Computed values

CsLiS [P4/nmm]
functional: DFT-HSE06
volume: 26 Å³ per atom

Cd₄Zn₂Se₅Te [P3m1], at 2 GPa
functional: Stillinger-Weber (force field)
remark: without LO-TO splitting
highest zone-center phonon: 322 cm⁻¹

Be3N2 [P63/mmc]
functional: DFT-r2SCAN
remark: without LO-TO splitting
highest zone-center phonon: 1116 cm⁻¹

Sn2Bi2Te4S [Cm]
functional: DFT (LDA)
formation energy: -0.2 eV per atom

Mg2STe [P3m1]
functional: DFT-PBEsol
lowest optical phonon at the zone centre (negative if imaginary): 22.68 cm⁻¹

Na₂Bi₂O₂SSe [P4mm]
functional: r2SCAN+D3(BJ)
formation energy: -1.1 eV per atom

Ba₂TaNO₃ [Cmcm]
functional: SevenNet-0 (machine-learned potential)
lowest optical phonon at the zone centre (negative if imaginary): 38.32 cm⁻¹

Al₂GaB₆ [R-3m]
functional: PET-OMat-S (machine-learned potential)
lowest optical phonon at the zone centre (negative if imaginary): 157.5 cm⁻¹

Hf₂ZrGa₃ [Cmmm], (001) plane strained biaxially by +2.25%
functional: DFT-PBEsol
density of states within about 0.2 eV of the Fermi level: 0.717 states/eV per atom
energy relative to the unstrained cell: 10.24 meV/atom
mean in-plane stress, positive in tension: 3.945 GPa

B5N2P2As [R3m]
functional: DFT-r2SCAN
lowest optical phonon at the zone centre (negative if imaginary): 141.5 cm⁻¹

MgLaY [I4mm]
functional: DFT-r2SCAN
density: 4.444 g/cm³
mean distance to the nearest neighbour: 3.378 Å
lattice constant a: 5.396 Å
lattice constant c: 25.89 Å
mean distance from La to its 12 nearest neighbours: 3.654 Å
mean distance from Y to its 12 nearest neighbours: 3.584 Å

LiBeP [R-3m]
functional: DFT-r2SCAN
formation energy: -0.6 eV per atom

V₈Rh [I4/mmm]
functional: DFT-PBEsol
formation energy: -0.2 eV per atom

Au₄AgSn₃ [Pmm2], +2% strain along the [001] axis, no transverse cell relaxation
functional: DFT-HSE06
theoretical band gap: 0.0 eV

CsAuZnTe₂ [Cmme]
functional: DFT-r2SCAN
volume: 35 Å³ per atom

ZrSc₅C₃ [Cm]
functional: DFT-HSE06
density of states within about 0.4 eV of the Fermi level: 0.389 states/eV per atom
highest zone-centre vibration of the computed cell: 588.6 cm⁻¹
energy of mixing from Sc2C and Zr2C in the R-3m structure: 10.69 meV/atom

WMnAl [I4mm], cell parameters taken from CrMnAl
functional: MACE-MPA-0 (machine-learned potential)
remark: without LO-TO splitting
highest zone-center phonon: 410 cm⁻¹

HfPtSi [F-43m], -1% uniaxial strain along [001]
functional: PET-MAD-S 1.6 (machine-learned potential)
volume: 19 Å³ per atom
expt.: unstrained HfPtSi (Pnma): volume = 15.91 Å³/atom (diffraction)

Sr2MnO2F2 [I4/mmm], on the lattice of Sr2CuO2F2
functional: DFT-HSE06
remark: doubtful: the cells may be in different spin or electronic states, so their differences needn't come from the stated change; without LO-TO splitting
highest zone-center phonon: 591 cm⁻¹

CaAuGaAl₂ [I4mm]
functional: DFT-r2SCAN
volume: 20 Å³ per atom

TaNb₃AsP₃ [Cm]
functional: DFT-HSE06
theoretical band gap: 0.0 eV

TiSnS₄ [P3m1], (0001) plane strained biaxially by -1%
functional: r2SCAN+rVV10
energy relative to the unstrained cell: 2.369 meV/atom
mean in-plane stress, positive in tension: -1.800 GPa

LaCu₂InO₄ [P-3m1], (0001) plane strained biaxially by -3%
functional: DFT-r2SCAN
lowest optical phonon at the zone centre (negative if imaginary): 31.30 cm⁻¹

MgRuO₄Cl [C2/m]
functional: rev-vdW-DF2
density of states within about 0.4 eV of the Fermi level: 0.502 states/eV per atom
spin polarisation near the Fermi level: 41.94 %
largest spin moment on one atom: 0.497 μB

Ga₃Al₂BN₆ [P3m1]
functional: DFT-HSE06
lowest optical phonon at the zone centre (negative if imaginary): 86.57 cm⁻¹

8H-ZnS, (11-20) plane strained biaxially by +0.8%
functional: DFT-PBEsol
remark: without LO-TO splitting
highest zone-center phonon: 334 cm⁻¹
expt.: unstrained ZnS (F-43m): highest zone-centre phonon = 277 cm⁻¹ (Raman scattering at room temperature)

ZnYAl4 [Immm]
functional: DFT-PBEsol
bulk modulus: 76 GPa

In3S2 [C2/m]
functional: DFT (LDA)
volume: 23 Å³ per atom

AuRh [P-6m2]
functional: HISS
volume: 16 Å³ per atom

In₂GeSTe₂ [P3m1]
functional: DFT-HSE06
density of states within about 0.2 eV of the Fermi level: 0.108 states/eV per atom
shear modulus (Hill average): 15.76 GPa
Young's modulus (Hill average): 40.76 GPa
elastic constant C11: 72.94 GPa
elastic constant C12: 28.80 GPa
elastic constant C13: 25.76 GPa

YScIn₂N₄ [R-3m]
functional: DFT-PBEsol
lowest optical phonon at the zone centre (negative if imaginary): 85.26 cm⁻¹

K₂YbCl₄ [I4/mmm]
functional: DFT-r2SCAN
electron effective mass: 0.45 electron masses